First-principles data

rVV10 predicts that Ni$_{2}$Te (Cmcm) ((010) in-plane biaxial strain of +1.5%) (remark: without LO-TO splitting) has a maximum zone-center phonon frequency (no LO-TO splitting) of 252 cm^-1.
MACE-MPA-0 (machine-learned potential) gives Pb4CdS3Se2 (I4mm) (+2.25% biaxial strain in the (110) plane, other dimensions held) (remark: without LO-TO splitting) a maximum zone-center phonon frequency (no LO-TO splitting) of 222 cm^-1.
DFT-r2SCAN gives Mg5SSeTe3 (R3m) (-1.6% axial strain in the [0001] direction) (remark: without LO-TO splitting) a maximum zone-center phonon frequency (no LO-TO splitting) of 376 cm^-1.
DFT-PBEsol predicts that RuPdGe$_{2}$ (P4/mmm) (remark: without LO-TO splitting) has a maximum zone-center phonon frequency (no LO-TO splitting) of 240 cm^-1.
WC gives LiCu$_{3}$TiSe$_{4}$ (P$\bar{4}$3m) (remark: without LO-TO splitting) a maximum zone-center phonon frequency (no LO-TO splitting) of 348 cm^-1.
CHGNet 0.3.0 (machine-learned potential) predicts that SrAg$_{5}$ (P6/mmm) ((11$\bar{2}$0) in-plane biaxial strain of +3%, no out-of-plane cell relaxation) (remark: without LO-TO splitting) has a maximum zone-center phonon frequency (no LO-TO splitting) of 138 cm^-1.
DFT-r2SCAN predicts that Fr$_{2}$Tl$_{2}$I$_{3}$Br (Pm) (-1% [001] uniaxial strain) (remark: without LO-TO splitting) has a maximum zone-center phonon frequency (no LO-TO splitting) of 72 cm^-1.
DFT-r2SCAN predicts that ZrMo$_{2}$SiC$_{4}$ (P3m1) (remark: without LO-TO splitting) has a maximum zone-center phonon frequency (no LO-TO splitting) of 765 cm^-1.
r2SCAN+D3(BJ) predicts that WSnS$_{2}$Se$_{2}$ (P$\bar{6}$m2) (remark: without LO-TO splitting) has a maximum zone-center phonon frequency (no LO-TO splitting) of 404 cm^-1.
DFT-PBEsol predicts that Na$_{2}$TaBiO$_{6}$ (R3) ((10$\bar{1}$0) in-plane biaxial strain of +1.6%) (remark: without LO-TO splitting) has a maximum zone-center phonon frequency (no LO-TO splitting) of 781 cm^-1.
DFT-HSE06 predicts that Rb$_{4}$RuO$_{4}$ (C2/m) (remark: without LO-TO splitting) has a maximum zone-center phonon frequency (no LO-TO splitting) of 717 cm^-1.
optB88-vdW predicts that hafnium disulfide (P6$_{3}$mc) (remark: without LO-TO splitting) has a maximum zone-center phonon frequency (no LO-TO splitting) of 329 cm^-1. As measured, HfS2 (1T, P-3m1) has a highest zone-centre phonon of 340.2 cm⁻¹ (300 K, Raman scattering).
DFT-HSE06 predicts that Co$_{2}$PtNi (I4/mmm) (remark: without LO-TO splitting) has a maximum zone-center phonon frequency (no LO-TO splitting) of 234 cm^-1.
rVV10 predicts that In3GaSe3S (R3m) (at 1 GPa) (remark: without LO-TO splitting) has a maximum zone-center phonon frequency (no LO-TO splitting) of 261 cm^-1.
r2SCAN+rVV10 gives CaBi$_{2}$O$_{4}$ (R$\bar{3}$m) (remark: without LO-TO splitting) a maximum zone-center phonon frequency (no LO-TO splitting) of 699 cm^-1.
DFT-PBEsol gives LuPt (Cmcm) (remark: without LO-TO splitting) a maximum zone-center phonon frequency (no LO-TO splitting) of 140 cm^-1.
GFN1-xTB (tight binding) gives In8NP7 (P-4m2) (remark: without LO-TO splitting) a maximum zone-center phonon frequency (no LO-TO splitting) of 379 cm^-1.
PET-MAD-S 1.6 (machine-learned potential) predicts that Cd$_{2}$Sn$_{2}$SSe$_{2}$Te (Pmm2) (constrained to the Sn$_{2}$Pb$_{2}$SSe$_{2}$Te lattice) (remark: without LO-TO splitting) has a maximum zone-center phonon frequency (no LO-TO splitting) of 213 cm^-1.
SevenNet-l3i5 (machine-learned potential) gives CsLiPbF6 (P312, trigonal) (remark: without LO-TO splitting) a maximum zone-center phonon frequency (no LO-TO splitting) of 451 cm^-1.
PET-OMat-S (machine-learned potential) gives KCdP (P6$_{3}$/mmc) (remark: without LO-TO splitting) a maximum zone-center phonon frequency (no LO-TO splitting) of 258 cm^-1.
DFT-PBEsol gives silver aluminum sulfide (R$\bar{3}$m) (remark: without LO-TO splitting) a maximum zone-center phonon frequency (no LO-TO splitting) of 466 cm^-1.
rigid-ion Morse (force field) gives BaZn2O3 (Immm) (remark: doubtful: it relaxed to a cell whose proportions differ from the given one's by over 8%; without LO-TO splitting) a maximum zone-center phonon frequency (no LO-TO splitting) of 644 cm^-1.
PET-OMAD-S (machine-learned potential) gives InGaAlP$_{3}$ (P3m1) (remark: without LO-TO splitting) a maximum zone-center phonon frequency (no LO-TO splitting) of 428 cm^-1.
DFT-r2SCAN predicts that InGa$_{5}$P$_{3}$Sb$_{3}$ (P3m1) (at p = 2 GPa) (remark: without LO-TO splitting) has a maximum zone-center phonon frequency (no LO-TO splitting) of 368 cm^-1.